With WC, we obtain for Ni4HfSi3 [Cmm2] a density of states N(E) averaged over approximately E_F ± 0.2 eV of 0.385 states/eV per atom.
Calculations on LuCoGa5 [P4/mmm] (+0.8% strain applied along the [110] axis) with r2SCAN meta-GGA yield a density of states N(E) averaged over approximately E_F ± 0.2 eV of 0.258 states/eV per atom, a strain-induced change in total energy of 0.431 meV/atom and a uniaxial stress σ (positive in tension) of 1.081 GPa.
With LAK, we obtain for La2CoNiCu2Si4 [P4mm] ((110)-plane biaxial strain: +3%) (remark: doubtful) a density of states N(E) averaged over approximately E_F ± 0.2 eV of 0.498 states/eV per atom.
With revTPSS, we obtain for Sn3CdS4 [Pm-3m] ((001)-plane biaxial strain: -0.8%) a density of states N(E) averaged over approximately E_F ± 0.2 eV of 0.149 states/eV per atom.
With r2SCAN+D3(BJ)-ATM, we obtain for AgAl2S4 [P-42m] (+1% biaxial strain in the (001) plane) a density of states N(E) averaged over approximately E_F ± 0.2 eV of 0.628 states/eV per atom, a strain-induced change in total energy of 1.347 meV/atom and a half-trace of the in-plane stress tensor (compression negative) of 0.880 GPa.
With BEEF-vdW, we obtain for Mn7Al2 [P-3m1] (remark: doubtful) a density of states N(E) averaged over approximately E_F ± 0.2 eV of 0.929 states/eV per atom, a spin polarization ratio near the Fermi energy of 80.26 % and a maximum local spin moment of 2.450 μ_B.
Calculations on La2Pt3Hg3 [Amm2] with DFT (PBEsol) yield a density of states N(E) averaged over approximately E_F ± 0.2 eV of 0.535 states/eV per atom.
With DFT-LDA, we obtain for Ta4CdC2As [P-6m2] a density of states N(E) averaged over approximately E_F ± 0.2 eV of 0.340 states/eV per atom.
Calculations on L12 Fe3Ga [Pm-3m] with r2SCAN+SOC yield a density of states N(E) averaged over approximately E_F ± 0.2 eV of 0.374 states/eV per atom, a maximum local spin moment of 2.511 μ_B and a maximum absolute local orbital moment of 0.045 μ_B. Experimentally, Fe3Ga (Fm-3m) has an ordered moment of 1.7 μB (for Fe).
Calculations on TiGa3 [Pm-3m] (at the lattice parameters of TiAl3) with HSE03 yield a density of states N(E) averaged over approximately E_F ± 0.2 eV of 0.511 states/eV per atom and an average electron speed at the Fermi level of 5.913 10⁵ m/s.
Calculations on IrNi3Cu4 [I4/mmm] (at 15 gigapascals) with HSE06 hybrid DFT yield a density of states N(E) averaged over approximately E_F ± 0.2 eV of 0.361 states/eV per atom, a spin polarization ratio near the Fermi energy of -42.89 % and a maximum local spin moment of 1.041 μ_B.
Calculations on NiAs-type BeTe [P63/mmc] with HSE06 hybrid DFT yield a density of states N(E) averaged over approximately E_F ± 0.2 eV of 0.093 states/eV per atom.
With vdW-DF3-opt2, we obtain for MoCoGaC [P-3m1] a density of states N(E) averaged over approximately E_F ± 0.2 eV of 0.425 states/eV per atom.
With DFT (PBEsol), we obtain for Sr2ScRuO6 [C2/m] a density of states N(E) averaged over approximately E_F ± 0.2 eV of 0.234 states/eV per atom and a spin polarization ratio near the Fermi energy of 43.70 %.
Calculations on AsTe [Fm-3m] (-1% strain applied along the [001] axis) with HISS+SOC yield a density of states N(E) averaged over approximately E_F ± 0.2 eV of 0.442 states/eV per atom, an average electron speed at the Fermi level of 16.46 10⁵ m/s, a strain-induced change in total energy of 1.108 meV/atom and a uniaxial stress σ (positive in tension) of -1.518 GPa.
With BEEF-vdW, we obtain for BaCa2Sn [Cmcm] ((001)-plane biaxial strain: -0.8%) a density of states N(E) averaged over approximately E_F ± 0.2 eV of 0.570 states/eV per atom.
Calculations on BaZrN2 [R-3m] ((10-10)-plane biaxial strain: +0.8%) with DFT (PBEsol) (remark: doubtful: the average over energy may be far from the value at the Fermi level itself, and can even change the other way) yield a density of states N(E) averaged over approximately E_F ± 0.2 eV of 0.185 states/eV per atom.
Calculations on Nb3Ru [Cmcm] ((001)-plane biaxial strain: +1%) with r2SCAN+rVV10 yield a density of states N(E) averaged over approximately E_F ± 0.2 eV of 0.563 states/eV per atom.
With HSE06 hybrid DFT, we obtain for hexagonal Ni2In a density of states N(E) averaged over approximately E_F ± 0.2 eV of 0.405 states/eV per atom.
With r2SCAN+SOC, we obtain for Y2Mn2Ga2B [C2/m] (-1% biaxial strain in the (100) plane) a density of states N(E) averaged over approximately E_F ± 0.2 eV of 0.561 states/eV per atom.
Calculations on PuPt2Si2 [P4/nmm] with DFT-LDA (remark: not the ground state) yield a density of states N(E) averaged over approximately E_F ± 0.2 eV of 2.370 states/eV per atom, a spin polarization ratio near the Fermi energy of 76.75 % and a maximum local spin moment of 4.993 μ_B.
With r2SCAN meta-GGA, we obtain for MgZrAu [P4/nmm] a density of states N(E) averaged over approximately E_F ± 0.2 eV of 0.328 states/eV per atom, a modulus of rigidity (Hill average) of 41.28 GPa, a VRH Young's modulus of 104.8 GPa, an elastic constant C11 of 129.5 GPa, an elastic constant C12 of 65.93 GPa and an elastic constant C13 of 60.42 GPa.
With r2SCAN meta-GGA, we obtain for BaZnPb2 [I4/mmm] a density of states N(E) averaged over approximately E_F ± 0.2 eV of 0.469 states/eV per atom.
With HSE06 hybrid DFT, we obtain for PdZnIn4 [P4/mmm] a density of states N(E) averaged over approximately E_F ± 0.2 eV of 0.289 states/eV per atom.